Simulation summary

Crystal  Space group  Case  Theory  Remark  Result  expt.
CdMnTe2  I-42d  -  PBEsol  not the ground state  energy of formation -0.14 eV/atom  -
Y2Zn17  R-3m, rhombohedral  under uniaxial strain of -1.2% in the [0001] direction  PET-OMat-S (machine-learned potential)  -  volume 16.0 Å³/atom  unstrained Y2Zn17 (R-3m): volume 16.07 Å³/atom (diffraction)
In2ScAlN4  Pm  on the lattice of In2GaAlN4  LDA  -  theoretical smallest direct gap 1.100 eV  -
SiC  P-6m2, hexagonal  -  GFN1-xTB (tight binding)  -  volume 9.8 Å³/atom  SiC (R3m): volume 10.33 Å³/atom (diffraction)